Simulation summary

| Crystal | Symmetry | Case | experiment | Functional | Remark | Result |
|---|---|---|---|---|---|---|
| NaH2I | No. 11 | - | - | r²SCAN+D3(BJ) | - | V/N 23.4 Å^3/atom |
| Ca2ZnTe2S | Immm | - | - | r2SCAN meta-GGA | - | harmonic mean of the directional hole effective masses 0.474 m_e |
| Ca2Ag | I4/mmm | - | - | DFT (PBEsol) | - | wavenumber of the lowest-lying optical phonon at the Brillouin zone centre (negative if imaginary) 113.1 cm-1; ab-plane electron-phonon resistivity at room temperature 12.45 μΩ-cm; c-axis electron-phonon resistivity at room temperature 11.83 μΩ-cm; λ_e-ph 0.216; conduction-electron mean free path at room temperature 12.56 nm |
| PdGaO2 | R-3m | - | - | MS-B86bl | - | density of states N(E) averaged over approximately E_F ± 0.4 eV 0.141 states/eV per atom |
| Sc6O | No. 162 | - | - | HSE06 hybrid DFT | without LO-TO splitting | highest optical phonon frequency at Γ 340 cm-1 |
| Sc6AgAuIn4 | No. 139 | - | - | r2SCAN meta-GGA | doubtful: the k-mesh, or the interpolation on it, may be too coarse | a-axis lattice constant 4.756 angstrom; lattice parameter c 22.78 angstrom |
| MgMn2Zn4O7 | No. 160 | - | - | MACE-MPA-0 (machine-learned potential) | not the ground state | V/N 12.9 Å^3/atom |
| Cs2BaH4 | No. 139 | - | - | WC | - | m_e* 0.65 m_e |
| SrCa3Pb6Ga2 | No. 160 | - | - | HSE06 hybrid DFT | - | calculated band gap 0.00 eV |
| Al2Ga2SbAs3 | No. 25 | - | - | HSE06 hybrid DFT | - | a-axis lattice constant 4.106 angstrom; cell parameter along the b axis 4.107 angstrom; lattice parameter c 11.58 angstrom; density 4.591 g cm⁻³; mean nearest-neighbour distance 2.495 angstrom; shortest Sb–neighbor distance in the first coordination shell 2.605 angstrom |
| CuSiAsS | No. 160 | - | - | r2SCAN meta-GGA | - | formation enthalpy -0.37 eV/atom |
| La4SnSe3 | I4/mmm | +1.6% uniaxial strain along [100], other dimensions held | - | r²SCAN+SOC | - | density of states N(E) averaged over approximately E_F ± 0.2 eV 0.447 states/eV per atom |
| Ag2HgGeTe3S | No. 8 | - | - | r2SCAN meta-GGA | - | formation enthalpy -0.16 eV/atom |
| TiSnS4 | No. 82 | - | - | PBEsol on HSE06 bands + spin-orbit coupling | - | directionally averaged electron mobility at room temperature 42.54 cm2/V·s; basal-plane electron mobility at room temperature 39.14 cm2/V·s; c-axis component of the electron mobility tensor at room temperature 49.35 cm2/V·s; μ_p at room temperature (isotropic average) 20.92 cm2/V·s; hole mobility within the (001) plane at room temperature 18.84 cm2/V·s; c-axis hole mobility at room temperature 25.09 cm2/V·s |
| Mo3S2Se4 | No. 164 | - | - | rev-vdW-DF2 | - | density of states N(E) averaged over approximately E_F ± 0.2 eV 0.438 states/eV per atom |
| Sr3N2 | No. 164 | - | - | r2SCAN meta-GGA | - | density of states N(E) averaged over approximately E_F ± 0.2 eV 0.813 states/eV per atom |
| tetragonal SiS2 | I-42d | - | volume 21.34 Å³/atom (diffraction) | PET-MAD-S 1.6 (machine-learned potential) | - | V/N 22.4 Å^3/atom |
| CaSnN2 | I-42d | - | - | r2SCAN meta-GGA | without LO-TO splitting | highest optical phonon frequency at Γ 667 cm-1 |
| Rb2BeO2 | No. 139 | lattice parameters set to K2BeO2 values | - | PBE0 | - | calculated band gap 5.17 eV |
| In3P2Sb | I-4m2 | at 2 GPa | - | B3LYP | - | calculated band gap 1.01 eV |
| BiSbSe2Te | P21/m | at 3 GPa | BiSbSe2Te (alloy, R-3m) at ambient pressure: highest zone-centre phonon 186.6 cm⁻¹ (5 K, Raman) | optB88-vdW | without LO-TO splitting | highest optical phonon frequency at Γ 181 cm-1 |
| ZrPtSTe3 | No. 6 | - | - | HSE06+D3(BJ) | - | calculated band gap 0.00 eV |
| CdSn2ZnTe4 | No. 12 | - | - | r2SCAN meta-GGA | - | density of states N(E) averaged over approximately E_F ± 0.2 eV 0.242 states/eV per atom |
| LuGeS | P4/nmm | - | - | DFT (PBEsol) | - | elastic stiffness coefficient c33 165.5 GPa; elastic stiffness coefficient c44 40.49 GPa; isotropically averaged Drude plasma energy 5.738 eV; intraband plasma frequency ω_p (E ∥ ab) 6.935 eV; free-carrier plasma energy in the c direction 1.608 eV; direction-averaged ρλ 15.22 10⁻¹⁶ Ω m² |